Simulation summary

compound  symmetry  system  lab value  functional  remark  result
YBO2Se  Cmc21, orthorhombic  point defect S_O (next to 2 B), on 1 of 12 sublattice sites  undoped YBO2Se (Cmc21): band gap 3.45 eV (optical)  mBEEF  -  calculated largest spacing between adjacent energy levels near the Fermi level 2.984 eV; calculated energy gap between occupied and unoccupied states 2.984 eV
ordered ZnS0.875Se0.125  P-4m2, tetragonal  point defect In_Zn (site 3 of 4), dopant: In, 6.25%  -  HSE  doubtful  calculated largest spacing between adjacent energy levels near the Fermi level 2.215 eV; cell spin magnetic moment 0.111 μ_B; highest spin moment of any atom 0.032 μ_B